Sc4SeS3Cl4 (space group Fmm2) was studied in LC-ωPBE, where its calculated E_gap equals 7.72 eV.
rock-salt CdO (+2.4% biaxial strain in the (001) plane) was studied in MS-B86bl, where its calculated E_gap equals 0.00 eV. As measured, unstrained CdO (Fm-3m) has a band gap of 0.84 eV (100 K, thermoreflectance).
CdHg2SeTe2 (space group I-4m2) was studied in HSEsol, where its calculated E_gap equals 0.21 eV.
Within DFT-LDA, K2CdZrO4 (space group I-4) (on the lattice of K2CdTiO4) is found to have a calculated E_gap of 2.80 eV.
Ti4N4At3Br (space group Fmm2) (on the lattice of Hf4N4At3Br) was studied in HSE06+D3(BJ), where its calculated E_gap equals 0.25 eV.
Within HSE06 hybrid DFT, Hf2GaGe3 (space group R-3m) is found to have a calculated E_gap of 0.00 eV.
BaCaMo2O8 (space group I-4) was studied in HSE06 hybrid DFT, where its calculated E_gap equals 5.32 eV.
MoPtAl2 (space group P4/mmm) was studied in HSEsol+SOC, where its calculated E_gap equals 0.00 eV.
Mg2HgZnS4 (space group P3m1) (at 1 GPa) was studied in DFT-LDA, where its calculated E_gap equals 1.03 eV.
YScCu2Te4 (space group P2/m) was studied in HSE06 hybrid DFT, where its calculated E_gap equals 0.94 eV.
CuF3 (space group P6322) was studied in sX-LDA, where its calculated E_gap equals 0.00 eV.
Ag2TlBSe4 (space group I-4) was studied in HSE06 hybrid DFT, where its calculated E_gap equals 0.83 eV.
Within HSE06 hybrid DFT, NaAgO (space group Cmme) is found to have a calculated E_gap of 2.10 eV.
Within r2SCANh, Fr2Ga2P2O (space group C2/m) (on the lattice of Fr2Ga2As2O) is found to have a calculated E_gap of 1.66 eV.
SnGeAs2 (space group Cm) was studied in HSE06+D3(BJ), where its calculated E_gap equals 0.71 eV.
Within BEEF-vdW, BaSrO4 (space group Cmmm) (-1% biaxial strain in the (100) plane) is found to have a calculated E_gap of 2.98 eV.
AlB2N3 (space group P3m1) (at 2.5 GPa) was studied in MN12-SX, where its calculated E_gap equals 4.61 eV.
Within HSE06 hybrid DFT, AgTi4SnC2 (space group P-6m2) (on the lattice of MgTi4SnC2) is found to have a calculated E_gap of 0.00 eV.
Within rev-vdW-DF2, MgZnGe2As4 (space group I-4) is found to have a calculated E_gap of 0.16 eV.
pyrite-type MgO2 (-0.5% biaxial strain in the (001) plane) was studied in RS-DDH, where its calculated E_gap equals 8.19 eV. In the lab, MgO2 (Pa-3) shows an optical gap of 4.41 eV (nanostructure, UV-Vis absorption).
Within BLYP, Mg2CdZnO4 (space group P4mm) is found to have a calculated E_gap of 0.38 eV.
Within DFT (PBEsol), Cu4ZrTe4 (space group I-42m) (on the lattice of Cu4TiTe4) is found to have a calculated E_gap of 1.00 eV.
Li3AgSn2O6 (space group P21) was studied in HSE06 hybrid DFT, where its calculated E_gap equals 1.85 eV.
Within r2SCAN+rVV10, IrPtGeSi (space group Pmn21) is found to have a calculated E_gap of 0.00 eV.